Simulation summary

Sn2Si2CGe3 in R3m by PET-OMat-S (machine-learned potential) → bulk modulus 60 GPa
CsCl-type TaW by EAM (force field) → bulk modulus 243 GPa
ordered Ga0.5Al0.5N in R3m, no. 160 by DFT (LDA) → bulk modulus 160 GPa
C15 CaNi2 by DFT (PBE) → bulk modulus 91 GPa
WN in P-6m2, no. 187, constrained to the TaN lattice by CHGNet 0.3.0 (machine-learned potential) → bulk modulus 209 GPa [experiment: unstrained WN (P-6m2): bulk modulus = 342 GPa (powder, hydrostatic volume compression)]
ordered BaNb0.5Ta0.5O3 in P4/mmm, no. 123 by MACE-MPA-0 (machine-learned potential) → bulk modulus 161 GPa
B3InP4 in P-4m2, no. 115 by MACE-MPA-0 (machine-learned potential) → bulk modulus 108 GPa
SnSrHf2O6 in Pmm2, no. 25 by DFT (PBE) → bulk modulus 126 GPa
WGeC2 in P3m1, no. 156 by PET-OMat-S (machine-learned potential) → bulk modulus 186 GPa
Nb in Im-3m, no. 229 by DFT (r2SCAN) → bulk modulus 173 GPa [experiment: bulk modulus = 170.3 GPa (bcc, polycrystal, 298 K)]
InGaAlP3 in P3m1 by PET-MAD-S 1.6 (machine-learned potential) → bulk modulus 74 GPa
S in P3121, no. 152 by DFT (PBE) (remark: doubtful: it relaxed to a cell whose proportions differ from the given one's by over 8%) → bulk modulus 10 GPa [experiment: S (orthorhombic, Fddd): bulk modulus = 7.7 GPa]
Na2CoSnO4 in C2/m, no. 12 by PET-OMat-S (machine-learned potential) → bulk modulus 98 GPa
LiMg2Pt in Fm-3m, no. 225 by DFT (PBE) → bulk modulus 72 GPa
In4NSb3 in P-4m2 by PET-MAD-S 1.6 (machine-learned potential) → bulk modulus 55 GPa
delafossite CuInO2 in R-3m, no. 166 by DFT (r2SCAN) → bulk modulus 140 GPa
ordered ZnS0.5Se0.25Te0.25 in P1, no. 1, P1 atomic arrangement with 58% mixed pairs by Stillinger-Weber (force field) → bulk modulus 85 GPa
YCd3 in Fm-3m, no. 225 by DFT (PBEsol) → bulk modulus 69 GPa
Al3SbAs2 in P3m1, no. 156, constrained to the Ga3SbAs2 lattice by SevenNet-0 (machine-learned potential) → bulk modulus 57 GPa
TaN in Fm-3m, no. 225, constrained to the ZrN lattice by PET-OMat-S (machine-learned potential) → bulk modulus 214 GPa [experiment: unstrained TaN (phase not stated): bulk modulus = 288 GPa]
Hf3Si3N8 in C2, no. 5 by MACE-MPA-0+D3(BJ) (machine-learned potential) → bulk modulus 175 GPa
ordered CsSn0.5Ge0.5Br3 in P4/mmm, no. 123 by PET-MAD-S 1.6 (machine-learned potential) → bulk modulus 22 GPa
ZnTe in F-43m, no. 216 by DFT (LDA) → bulk modulus 56 GPa [experiment: bulk modulus = 51 GPa (cubic ZnS type, mean cation polyhedral modulus, equals crystal's by symmetry)]
cubic HfO2 in Fm-3m by DFT (PBE) → bulk modulus 255 GPa [experiment: HfO2 (PbCl2 type, Pnma): bulk modulus = 340 GPa]
ordered Sc0.5In0.5N in P3m1, no. 156 by DFT (PBEsol) → bulk modulus 139 GPa
Cd3Hg3Se2Te4 in P3m1, no. 156 by Stillinger-Weber (force field) → bulk modulus 46 GPa
TaW3N4 in P-3m1, no. 164 by PET-OMat-S (machine-learned potential) → bulk modulus 353 GPa
Ti3InN4 in Pm-3m by DFT (r2SCAN) → bulk modulus 259 GPa
PbSn3Ge4 in Amm2, no. 38 by SevenNet-0 (machine-learned potential) → bulk modulus 42 GPa
TiRu2Al in Fm-3m, no. 225, constrained to the TiNi2Al lattice by DFT (PBEsol) → bulk modulus 344 GPa
cubic Na3Bi by DFT (PBEsol) → bulk modulus 20 GPa
In2B3As2Sb3 in Cm, no. 8 by PET-OMat-S (machine-learned potential) → bulk modulus 52 GPa